Computed values

Within HSE, antifluorite lithium sulfide (pressurized to 1.5 GPa) is found to have a calculated minimum direct band gap of 5.661 eV.
Within GGA-PBEsol, cubic calcium fluoride is found to have an incompressibility of 87 GPa. Measurements on it find a bulk modulus of 82.7 GPa (cubic, single crystal).
Within GGA-PBEsol, ordered AlP0.5Sb0.5 in P-4m2, No. 115 is found to have a direction-averaged hole mass m_h (harmonic mean) of 0.234 m0, a Voigt–Reuss–Hill shear modulus of 35.98 GPa, a VRH Young's modulus of 91.65 GPa, a C11 of 123.6 GPa and a C12 of 28.74 GPa.
Within revPBE, cubic sodium selenoantimonate in I-43m, No. 217 is found to have a calculated band gap of 0.90 eV.
YSc3Ni4Bi4 in P-43m, No. 215 was studied in DFT-LDA (remark: doubtful: it includes the strain energy of another functional's geometry), where its formation energy referenced to the F-43m phases of YNiBi and ScNiBi equals 12.53 meV per atom.
ZnLa in Pm-3m, No. 221 (in the MgLa lattice) was studied in r²SCAN, where its density of states within about 0.2 eV of the Fermi energy equals 1.233 states/eV per atom, its mean carrier speed at the Fermi energy equals 3.091 10⁵ m/s, its Voigt–Reuss–Hill shear modulus equals 18.19 GPa, its VRH Young's modulus equals 42.98 GPa, its C11 equals 43.63 GPa and its C12 equals 11.94 GPa.
hexagonal close-packed osmium was studied in GGA-PBE, where its cell volume per atom equals 14.3 Å³ per atom. Experimentally, Os (P63/mmc) has a volume of 13.99 Å³/atom (diffraction).
Within GGA-PBEsol, In3NP2 in Imm2, No. 44 is found to have a cell volume per atom of 21.6 Å³ per atom.
Within rev-vdW-DF2, boron arsenide in P-6m2, No. 187 is found to have a CBM effective mass of 0.35 m0.
Cu3Au-type NbIr3 was studied in PET-OMAD-S (machine-learned potential), where its cell volume per atom equals 14.6 Å³ per atom. When it is measured, the volume is 14.72 Å³/atom (diffraction).
MgZnSe2 in P3m1 (-1% biaxial strain in the (0001) plane) was studied in MS2, where its CBM effective mass equals 0.16 m0.
sphalerite (zinc sulfide) was studied in GGA-PBE, where its cell volume per atom equals 20.2 Å³ per atom. Experimentally, ZnS (F-43m) has a volume of 19.09 Å³/atom (diffraction).